Simulation summary

According to DD-PBE0+SOC, IrBiSe in P2_13, #198 has a calculated smallest direct gap of 1.036 eV. According to PBEsol, MgTlBiCl6 in P312, #149 (+1.2% biaxial strain in the (11-20) plane) has a calculated smallest direct gap of 3.498 eV. According to HISS, KAgAu2Se2 in C2/m, #12 has a calculated smallest direct gap of 2.728 eV. At the r2SCAN level, KBrCl2 in R-3m, #166 (on the lattice of RbBrCl2) shows a calculated smallest direct gap of 2.800 eV. At the PBEsol level, Mg3ZnO4 in Cmmm shows a calculated smallest direct gap of 3.342 eV. According to HSE06, ordered Sn0.6Si0.3Ge0.1 in R3m, #160 (at 4.5 GPa) has a calculated smallest direct gap of 0.305 eV. According to GW (G0W0 from HSE06), LaTeCl in P4/nmm, #129 has a calculated smallest direct gap of 1.450 eV. At the PBE0 level, AlB2P2As in Imm2, #44 (at 2.5 GPa) shows a calculated smallest direct gap of 1.745 eV. According to HSE06, Mg2CaBN3 in P6_3/mmc, #194 (-0.5% biaxial strain in the (0001) plane) has a calculated smallest direct gap of 1.992 eV, an energy relative to the unstrained cell of 0.423 meV/atom and a mean in-plane stress, positive in tension of -0.957 GPa. According to LDA, ZnV2O6 in Amm2, #38 (at 2 GPa) has a calculated smallest direct gap of 1.398 eV. In the lab, ZnV2O6 (C2/m) at ambient pressure shows a smallest direct gap of 2.6 eV (powder, diffuse reflectance). At the GW (G0W0 from PBEsol) level, CdSnF6 in P312 shows a calculated smallest direct gap of 7.490 eV. At the HSE06 level, MgO in Fm-3m (+1% uniaxial strain along [001]) shows a calculated smallest direct gap of 6.511 eV. As measured, unstrained MgO (NaCl type, Fm-3m) has a band gap of 8.0 eV. According to DD-r2SCANH, B7NP6 in I-4m2, #119 has a calculated smallest direct gap of 1.351 eV. According to BLYP, AgInTe2O8 in C2/m (-1.5% biaxial strain in the (001) plane) has a calculated smallest direct gap of 0.563 eV. At the GW (G0W0 from PBE) level, Sc2Ti2O7 in C2/m, #12 (on the lattice of Sc2Si2O7) shows a calculated smallest direct gap of 5.825 eV. At the HSE06 level, MgCd2S3 in I-4m2, #119 (+1.5% uniaxial strain along [001], other dimensions held) shows a calculated smallest direct gap of 2.708 eV. According to r2SCAN, Sr6SiO8 in Fm-3m, #225 has a calculated smallest direct gap of 2.146 eV. At the HISS level, SrTiSi2O7 in Cmcm, #63 (+1.5% uniaxial strain along [001]) shows a calculated smallest direct gap of 6.918 eV, an energy relative to the unstrained cell of 2.367 meV/atom and a uniaxial stress, positive in tension of 4.097 GPa. According to HSE06, K3InI4 in I4/mmm, #139 has a calculated smallest direct gap of 2.853 eV. At the DD-RSH-CAM level, CoSb3 in Im-3 (at 0.5 GPa) shows a calculated smallest direct gap of 1.077 eV. When CoSb3 (skutterudite, Im-3) at ambient pressure is measured, the band gap is 0.03 eV (ultraviolet photoemission spectroscopy). At the HSE06 level, Mg4SnS3Se2 in Imm2 shows a calculated smallest direct gap of 1.813 eV and a hole mass (harmonic mean over directions) of 0.267 m_e. At the B3LYP+SOC level, stannite-type Cu2CdSiTe4 (+1.5% biaxial strain in the (001) plane) shows a calculated smallest direct gap of 1.051 eV, an energy relative to the unstrained cell of 2.422 meV/atom and a mean in-plane stress, positive in tension of 0.859 GPa. At the CAM-B3LYP level, Cs3KRb2Au3Br3 in Cm, #8 shows a calculated smallest direct gap of 5.856 eV. According to vdW-DF2, Mo2W2Se7S in Cm, #8 has a calculated smallest direct gap of 0.825 eV.